At the r2SCAN level, Cs3RbOI2 (space group No. 71) (+2% biaxial strain in the (001) plane) shows an average volume per atom of 47.1 Å³/atom.

At the PBEsol+DMFT level, L21 MnCo2Al (-1.5% biaxial strain in the (001) plane) shows a max. long-lived d moment (PM state) of 3.132 μ_B and a largest instantaneous d-electron local moment of 3.376 μ_B.

At the PBEsol level, BiS2 (bismuth disulfide) (space group No. 12) shows a calculated smallest valence-to-conduction band gap at the same k-point of 1.201 eV.

At the HSEsol level, gamma-selenious anhydride (space group No. 26) shows a calculated band-gap energy of 4.99 eV.

According to r2SCAN, Nb2Co3Al3 (space group No. 99) (+0.75% uniaxial strain along [110]) has an a-axis lattice constant of 3.827 Å, a length of lattice vector c of 7.472 Å, a density of 6.730 g/cm³, a mean nearest-neighbour distance of 2.558 Å, a minimum distance from Co to its nearest neighbors of 2.462 Å and a largest Co–ligand distance in the first coordination shell of 2.749 Å.

According to GW (G0W0@HSE06), In2Al3NP4 (space group R3m) (on the lattice of Ga2Al3NP4) has a calculated band-gap energy of 0.87 eV.

According to r2SCAN, Sc4GaC2Bi (space group No. 187) has an average volume per atom of 18.0 Å³/atom.

At the PBEsol level, Y3CoGaS7 (space group P63) shows a net magnetization of 0.08 μB per atom.

At the MACE-MPA-0 (machine-learned potential) level, Pd4Zn3Al (space group I4/mmm) (remark: doubtful: it relaxed to a cell whose proportions differ from the given one's by over 8%) shows a lowest zone-center optical phonon frequency (negative if imaginary) of 92.12 cm⁻¹.

According to LAK, BeHgGe2N4 (space group No. 21) has a DOS within ~0.2 eV of EF of 0.124 states/eV per atom.

At the AM05 level, hexagonal yttrium sesquioxide (space group No. 164) shows a calculated smallest valence-to-conduction band gap at the same k-point of 4.508 eV. In the lab, Y2O3 (Ia-3) shows an optical gap of 5.61 eV (polycrystal, Tauc analysis of the UV absorption edge).

At the r²SCAN+rVV10 level, MnZn4Cd2 (space group I4/mmm) (remark: not the ground state) shows a net magnetization of 0.43 μB per atom.

At the r2SCAN level, CuBS2 (space group No. 4) (+1.5% uniaxial strain along [001], other dimensions held) shows a calculated band-gap energy of 1.32 eV. When unstrained CuBS2 (I-42d) is measured, the band gap is 3.61 eV (powder, UV-Vis diffuse reflectance).

At the MACE-MPA-0+D3(BJ) (machine-learned potential) level, SrCa3SiGe (space group P1) shows a bulk modulus of 39 GPa.

At the r2SCAN level, Mg3ZnSTeSe2 (space group No. 38) shows a bulk modulus of 50 GPa.

At the MACE-MPA-0 (machine-learned potential) level, Ti3NbRu3Co (space group P4mm) (remark: without LO-TO splitting) shows a highest Γ-point phonon frequency of 325 cm⁻¹.

According to HSE06, Ag3P11 (space group No. 8) (+2% biaxial strain in the (100) plane, other dimensions held) has a strong-absorption onset (α = 10 μm⁻¹) of 2.410 eV, a reflectance (589 nm) of 33.44 %, an index of refraction at 589 nm of 3.739, an extinction coefficient at 589 nm of 0.109, an index of refraction at 193 nm of 1.944 and an extinction coefficient at 193 nm of 2.214.

According to MACE-MPA-0 (machine-learned potential), Pt4P2O9 (space group No. 62) (remark: doubtful: the cell is unstable against strain in DFT) has an isotropic shear modulus μ (Hill approximation) of 22.92 GPa, an isotropic Young's modulus in the Voigt–Reuss–Hill (VRH) scheme of 62.08 GPa, a Poisson's ratio from the Hill-averaged bulk and shear moduli of 0.354, a vL (polycrystal) of 3.472 km s⁻¹, a transverse wave speed cT in a polycrystalline solid of 1.649 km s⁻¹ and a Debye temperature from elastic constants of 235.2 K.

At the rev-vdW-DF2 level, Ti3VS3Se5 (space group No. 156) (on the lattice of Mo3VS3Se5) shows a DOS within ~0.4 eV of EF of 0.543 states/eV per atom, a near-EF spin polarization of -7.48 % and a highest spin magnetic moment among all atomic sites of 0.716 μ_B.

At the PET-OMAD-S (machine-learned potential) level, orthorhombic indium(III) tungstate (+3% biaxial strain in the (001) plane, other dimensions held) shows a total energy per atom referenced to zero strain of 10.60 meV atom⁻¹ and a mean in-plane stress (negative in compression) of 3.187 GPa.

According to OFR2, WMoRuNi (space group No. 25) has an average volume per atom of 13.8 Å³/atom.

At the LDA level, Li3Sn (space group No. 225) shows an E_f of -0.45 eV/atom.

According to r2SCAN, CoIrAl (space group F-43m) (spins parallel) has a net magnetization of 0.79 μB per atom.

At the SevenNet-0 (machine-learned potential) level, Sc3AsSeS (space group Imm2) (-1% biaxial strain in the (001) plane) shows a total energy per atom referenced to zero strain of 1.493 meV atom⁻¹ and a mean in-plane stress (negative in compression) of -1.222 GPa.

According to HSE06, Fe5CoRh2 (space group No. 139) has a DOS within ~0.4 eV of EF of 0.186 states/eV per atom, a near-EF spin polarization of 3.62 % and a highest spin magnetic moment among all atomic sites of 3.364 μ_B.

At the LDA level, InAl3STe5 (space group No. 8) (remark: doubtful: it includes the strain energy of another functional's geometry) shows an E_f of -0.43 eV/atom.

At the SevenNet-0 (machine-learned potential) level, TiPtNiZn (space group No. 119) (remark: doubtful: it relaxed to a cell whose proportions differ from the given one's by over 8%) shows an E_f of -0.64 eV/atom.

According to PBEsol, Mg3IrO6 (space group No. 148) (+2% biaxial strain in the (0001) plane) has a DOS within ~0.4 eV of EF of 0.621 states/eV per atom, a total energy per atom referenced to zero strain of 5.703 meV atom⁻¹ and a mean in-plane stress (negative in compression) of 4.371 GPa.

According to HSE06, Ga3BP4 (space group No. 38) has an average volume per atom of 18.0 Å³/atom.

At the LDA level, TeAsBr (space group No. 156) (remark: doubtful: it includes the strain energy of another functional's geometry) shows an E − E(C2/m) of -48.23 meV atom⁻¹.

According to HSE06, Ta6CN5 (space group No. 38) has a DOS within ~0.4 eV of EF of 0.109 states/eV per atom.

According to LDA, SbIr7 (space group No. 225) (remark: doubtful: it includes the strain energy of another functional's geometry) has an E_f of 0.10 eV/atom.